Calculated properties

According to LDA, orthorhombic HfTi<sub>2</sub>VO<sub>8</sub> (No. 65) (-0.8% biaxial strain parallel to (010)) has a lattice parameter a of 6.432 angstrom, a b-axis lattice constant of 6.522 angstrom, a lattice constant c of 5.884 angstrom, a mass density of 6.097 g cm⁻³, a ⟨d<sub>NN</sub>⟩ of 1.919 angstrom and a minimum distance from V to its nearest neighbors of 1.870 angstrom.
According to GW (G0W0@PBE), PbF2 (Fm-3m) has a computed E<sub>g</sub> of 6.40 eV. In the lab, it shows a band gap of 5.84 eV (298 K, reflectance).
According to LDA, tetragonal GaSnTe<sub>2</sub> (No. 123) has a computed E<sub>g</sub> of 0.00 eV.
According to PBE+D3(BJ), trigonal W<sub>2</sub>S<sub>3</sub>Se (No. 156) (-2.4% biaxial strain parallel to (0001)) has an ε(0) of 12.2.
According to LDA, cubic PtNiSi (No. 216) (under 2.5 GPa) has a density of states within about 0.2 eV of the Fermi energy of 0.568 states/eV per atom and an avg. Fermi velocity v<sub>F</sub> of 7.008 10⁵ m/s.
At the PBE level, pyrochlore lutetium pyrogermanate shows a conduction-band effective mass of 0.31 mₑ.
At the PBE level, rock-salt hafnium mononitride shows a density of states within about 0.2 eV of the Fermi energy of 0.301 states/eV per atom and an avg. Fermi velocity v<sub>F</sub> of 11.00 10⁵ m/s.
At the PBE level, monoclinic vanadium dioxide (No. 14) shows a mass density of 4.899 g cm⁻³, a ⟨d<sub>NN</sub>⟩ of 1.936 angstrom, a lattice parameter a of 4.786 angstrom, a b-axis lattice constant of 4.825 angstrom, a lattice constant c of 4.971 angstrom and a conventional unit cell angle β of 101.5 deg. Experimentally, it has a density of 4.65 g/cm³ (specific gravity) and a = 5.75, b = 4.53, c = 5.38 Å (monoclinic (M), synchrotron powder XRD, on the paper's own axes).